Task: estimate the DFT-LDA result for W on the Zr site in ZrHfCN (P3m1, #156) (25% W).
Answer: density of states within about 0.4 eV of the Fermi level 0.269 states/eV per atom

Task: estimate the GGA-PBEsol result for the Al<sub>3</sub>Pt<sub>2</sub>(10-10) surface (P-3m1, #164) (10.9 Å film).
Answer: mean distance to the nearest neighbour 2.483 Å, distance between the film's outermost nuclei 9.493 Å and shortest distance between two atoms 2.439 Å

Q: What does r2SCAN meta-GGA give for SnSe2 (Fdd2)?
A: The hole mass (harmonic mean over directions) is 0.489 m_e.

Task: estimate the GGA-PBEsol result for the ordered Cd<sub>0.5</sub>Zn<sub>0.5</sub>Se(11-20) surface (P3m1, #156) (6.2 Å film).
Answer: surface energy 0.32 J/m2

Task: estimate the PET-OMat-S (machine-learned potential) result for the (11-20) surface of wurtzite CdTe (P63mc) (11.5 Å film).
Answer: surface energy 0.16 J/m2

Task: estimate the HSE06@PBE result for an ultrathin sheet of orthorhombic germanium monosulfide (2 layers).
Answer: electron affinity 3.20 eV
In experiments on GeS (Pnma), the electron affinity is 4.11 eV (photoemission ionisation energy minus band gap).

Q: What does DFT-LDA give for the gold(111) surface (7.0 Å film) (remark: doubtful)?
A: The density of states within about 0.2 eV of the Fermi level is 0.314 states/eV per atom.

Q: What does r2SCAN+rVV10 give for a neutral Se vacancy (site 4 of 4) in NbW3Se8 (Pmm2) (24-atom cell, from the pure elements)?
A: The defect formation energy is 2.94 eV.

Q: What does GGA-PBE give for ordered Hf<sub>0.5</sub>Zr<sub>0.5</sub>NbO<sub>4</sub> (P422, #89)?
A: The lattice constant a is 5.134 Å, the lattice constant c is 5.084 Å, the density is 7.230 g/cm³, the mean distance to the nearest neighbour is 2.015 Å and the mean distance from Nb to its 4 nearest neighbours is 1.977 Å.

Q: What does GGA-PBEsol give for the zinc-blende tin carbide(110) surface (5.3 Å film, hydrogen-capped)?
A: The calculated band gap is 2.23 eV.

Task: estimate the DFT-LDA result for the GaMn<sub>2</sub>Si(100) surface (Pmn2<sub>1</sub>, #31) (3.8 Å film).
Answer: work function 4.62 eV

Q: What does GGA-PBE give for the Zr<sub>2</sub>HfCN<sub>2</sub>(010) surface (Imm2, #44) (6.9 Å film)?
A: The mean distance to the nearest neighbour is 2.245 Å, the distance between the film's outermost nuclei is 4.721 Å and the shortest distance between two atoms is 2.171 Å.

Task: estimate the r2SCAN meta-GGA result for O substituting for N (site 8 of 8) in Si5GeN8 (Cc) (1 in 16).
Answer: lattice constant a 7.825 Å, lattice constant b 13.62 Å, lattice constant c 5.698 Å, mean distance from the doped site to its 3 nearest neighbours 1.816 Å and change in volume per atom 1.062 %

Task: estimate the vdW-DF2 result for an ultrathin sheet of SnTiSe<sub>4</sub> (P2/m, #10) (1 layer).
Answer: density of states within about 0.2 eV of the Fermi level 0.261 states/eV per atom

Task: estimate the DFT-LDA result for WNbSe<sub>4</sub> (P-3m1, #164).
Answer: density of states within about 0.4 eV of the Fermi level 0.405 states/eV per atom

Q: What does GGA-PBE give for Sr<sub>2</sub>F<sub>3</sub>Cl (R3m, #160)?
A: The volume is 20.7 Å³/atom.

Q: What does DFT-LDA give for the Be<sub>2</sub>CaAs<sub>2</sub>(11-20) surface (P-3m1, #164) (11.4 Å film)?
A: The surface energy is 0.86 J/m2.

Task: estimate the MACE-MPA-0 (machine-learned potential) result for MoGeSi (Cmcm, #63).
Answer: lowest optical phonon at the zone centre (negative if imaginary) 153.8 cm⁻¹

Task: estimate the GGA-PBEsol result for the Ni<sub>3</sub>Pd(100) surface (Pmmn, #59) (4.1 Å film).
Answer: surface energy 1.94 J/m2

Task: estimate the GGA-PBE result for RuMoSr<sub>2</sub>Ba<sub>2</sub>O<sub>8</sub> (Amm2, #38).
Answer: density 6.186 g/cm³, mean distance to the nearest neighbour 2.175 Å, lattice constant a 5.594 Å, lattice constant b 5.598 Å, lattice constant c 13.28 Å and mean distance from Ru to its 6 nearest neighbours 2.072 Å

Task: estimate the r2SCAN+rVV10 result for Sn on the As site (site 1 of 4) in ordered AlAs<sub>0.875</sub>Sb<sub>0.125</sub> (C2, #5) (3.57% Sn).
Answer: net spin moment of the cell 1 μB and largest spin moment on one atom 0.279 μB

Q: What does GGA-PBE give for neutral H at an interstitial site in hexagonal diamond silicon (P6<sub>3</sub>/mmc, #194) (36-atom cell)?
A: The largest shift of a host atom is 0.431 Å.

Task: estimate the PBE+D3(BJ) result for 1T-TaS2 (P-3m1).
Answer: density of states within about 0.2 eV of the Fermi level 0.471 states/eV per atom and mean Fermi velocity 5.527 10⁵ m/s

Q: What does PET-OMat-S (machine-learned potential) give for the neutral Se self-interstitial in aluminum selenide (R3, #146) (30-atom cell, Al-rich)?
A: The defect formation energy is 2.47 eV.

Q: What does WC give for N substituting for O (4-fold site) in M'-YTaO4 (P2/c) (1 in 16)?
A: The net spin moment of the cell is 1 μB and the largest spin moment on one atom is 0.524 μB.

Task: estimate the PBEsol+D3(BJ) result for a neutral P vacancy (site 2 of 2) in In3Al3P2Sb4 (P3m1) (36-atom cell, from the pure elements) (remark: doubtful).
Answer: defect formation energy 2.29 eV

Task: estimate the GGA-PBE result for an ultrathin sheet of ordered TiSnTe<sub>0.5</sub>S<sub>1.5</sub>Se<sub>2</sub> (remark: doubtful).
Answer: work function 5.70 eV

Q: What does GGA-PBEsol give for a neutral Co vacancy defect in CaF2-type cobalt disilicide (24-atom cell)?
A: The mean outward shift of the defect site's first shell of neighbours is -0.023 Å and the largest shift of a host atom is 0.023 Å.

Task: estimate the GGA-PBEsol result for SnGaAg<sub>2</sub> (P-6m2, #187) (remark: doubtful: it includes the strain energy of another functional's geometry).
Answer: energy of formation 0.07 eV/atom

Task: estimate the MACE-MPA-0 (machine-learned potential) result for ordered Rb<sub>0.5</sub>Na<sub>0.5</sub>O (Pmmn, #59).
Answer: energy of formation -1.11 eV/atom

Task: estimate the GGA-PBE result for Hf substituting for Sc in Sc (Fm-3m) (1 in 27).
Answer: density of states within about 0.4 eV of the Fermi level 1.844 states/eV per atom

Task: estimate the HSEsol result for a neutral Ge vacancy defect (next to 4 Si) in ordered Sn<sub>0.1</sub>Ge<sub>0.2</sub>Si<sub>0.7</sub> (Cm, #8) (30-atom cell) (remark: doubtful: the moment doesn't fit the electron count, so bands are partly filled on this k-mesh).
Answer: calculated gap between filled and empty levels 0.000 eV, net spin moment of the cell 0.988 μB and largest spin moment on one atom 0.068 μB